Calculated properties

Calculations on Ga4AlAs3Sb2 (No. 8) with PET-OMAD-S+D3(BJ) (machine-learned potential) yield a ΔH_f of -0.18 eV/atom. Calculations on silicon-site indium (In_Si) (next to 6 Ni and 3 Pd) in Pd3Ni3GeSi2 (No. 174) (x_In = 25%) with DFT-PBEsol yield an electronic DOS in a window of about ±0.4 eV centered on the Fermi energy of 0.372 states/eV per atom. With DFT-PBEsol, we obtain for a neutral copper monovacancy (V_Cu) in AgCuIn4 (No. 97) (24-atom simulation cell) an average outward displacement of the defect's nearest neighbors of -0.030 angstrom and a largest host-atom relaxation distance of 0.083 angstrom. With DFT-PBEsol, we obtain for a (110) film of YPtCd (about 8 Å thick, with Zn for the outermost Cd) an electron work function of 3.64 eV. Calculations on carbon-site selenium (Se_C) in Nb4CN3 (No. 35) (substituted fraction x = 1/4) with DFT (LDA) yield a lattice parameter along the a axis of 5.750 angstrom, a b of 5.940 angstrom, a cell length c of 5.147 angstrom, an average nearest-neighbor distance at the 6-coordinate dopant site of 2.385 angstrom and a change in average atomic volume of 3.635 %. Calculations on a neutral niobium monovacancy (V_Nb) (10-fold site) in Nb2MnCoSb2 (No. 160) (24-atom simulation cell) with PBEsol+U (remark: doubtful) yield a theoretical energy gap between occupied and unoccupied states of 0.000 eV. With DFT (LDA), we obtain for neutral interstitial molybdenum (Mo_i) in 2H-MoS2 (24-atom simulation cell) a theoretical energy gap between occupied and unoccupied states of 0.000 eV. With DFT-PBEsol, we obtain for a (1 1 0) slab of GeBiTe2 (No. 10) (9.2 Å thick) an average distance from each atom to its closest neighbor of 2.888 angstrom, a height difference between the highest and lowest nuclei in the film of 6.191 angstrom and a separation of the closest pair of atoms of 2.780 angstrom. With MEAM (force field), we obtain for MnFeCo2 (No. 44) an arithmetic mean of the Voigt and Reuss shear moduli of 52.36 GPa, a Young's modulus (Voigt–Reuss–Hill average) of 144.0 GPa, an isotropic Poisson ratio (VRH) of 0.375, an aggregate compressional wave velocity V_P of 5.625 km s⁻¹, a transverse sound velocity v_t of the polycrystalline aggregate of 2.515 km s⁻¹ and a Debye temperature from elastic wave velocities of 374.6 K. Calculations on neutral antisite barium on the potassium sublattice (Ba_K) (next to 3 Ba, 7 K and 4 Rb) in Rb2K3Ba3 (No. 51) (32-atom simulation cell) with PBE+D3 yield an electronic DOS in a window of about ±0.4 eV centered on the Fermi energy of 1.170 states/eV per atom. With DFT-PBEsol, we obtain for ordered Si0.75Ge0.25O2 (No. 1) a frequency of the highest optical mode at Γ in the computed cell of 1158 1/cm and an excess enthalpy over a mechanical mixture of P1 SiO2 and P1 GeO2 of 5.347 meV per atom. Calculations on a neutral F interstitial in Ba2ZrSnO6 (P4/mmm) (30-atom cell) with HSE06@PBE yield a theoretical largest E_g near the Fermi energy of 3.097 eV, a theoretical energy gap between occupied and unoccupied states of 3.097 eV, a total magnetization of the cell of 1 Bohr magnetons and a largest single-site spin moment (m_max) of 0.326 Bohr magnetons. Experiment gives undoped BaZr0.5Sn0.5O3 (alloy, Pm-3m) a band gap of 4.2 eV (UV-vis diffuse reflectance at room temperature). Calculations on a nanosheet of BiSbS3 (No. 160) (2-layer) with PBE+D3(BJ) yield a theoretical direct band gap of 0.604 eV. With DFT-PBE, we obtain for a neutral Al vacancy (site 3 of 3) in GaAl3O6 (R3) (40-atom cell, from the pure elements) (remark: doubtful: it includes the strain energy of another functional's geometry) a formation energy E_f of 11.75 eV. Calculations on germanium-site antimony (Sb_Ge) (site 1 of 5) in Ge5Si2 (No. 12) (x_Sb = 5%) with DFT-PBEsol yield a lattice parameter along the a axis of 13.25 angstrom, a b of 4.013 angstrom, a cell length c of 11.92 angstrom, an average nearest-neighbor distance at the 4-coordinate dopant site of 2.621 angstrom and a change in average atomic volume of 2.104 %. Calculations on RhNi2Al3 (No. 12) with MACE-MPA-0 (machine-learned potential) yield a mean atomic volume of 12.7 Å³/atom. With DFT-PBEsol, we obtain for a (1 0 0) slab of SrHBr (No. 129) (8.4 Å thick) a surface energy per unit area of 0.49 J m⁻². Calculations on the (110) surface of YPtSb (F-43m) (11.5 Å film) with DFT-PBE (remark: doubtful: the k-points may have missed a band edge, or a crossing of bands) yield a valence band maximum below the vacuum level of 3.66 eV. With DFT (LDA), we obtain for a (0 0 1) slab of gamma-SnF2 (12.4 Å thick) a valence band maximum below the vacuum level of 5.93 eV. Calculations on Na12Zn2SeS7 (P3m1) with DFT (LDA) yield a theoretical electronic band gap of 1.87 eV. With DFT (LDA), we obtain for tin-site indium (In_Sn) in SnSi5 (No. 156) (substituted fraction x = 1/4) (remark: doubtful: it includes the strain energy of another functional's geometry) an energy of substitution of 0.31 eV. Calculations on AcOBr (No. 129) with DFT (r2SCAN) yield a static relative permittivity of 13.1. Calculations on Ca6Ge2SO (No. 225) with DFT (LDA) yield a bulk modulus B of 57 GPa. With DFT-PBEsol, we obtain for ZnIn2 (No. 140) (remark: doubtful: the k-mesh, or the interpolation on it, may be too coarse) a lattice parameter along the a axis of 7.003 angstrom and a cell length c of 5.261 angstrom.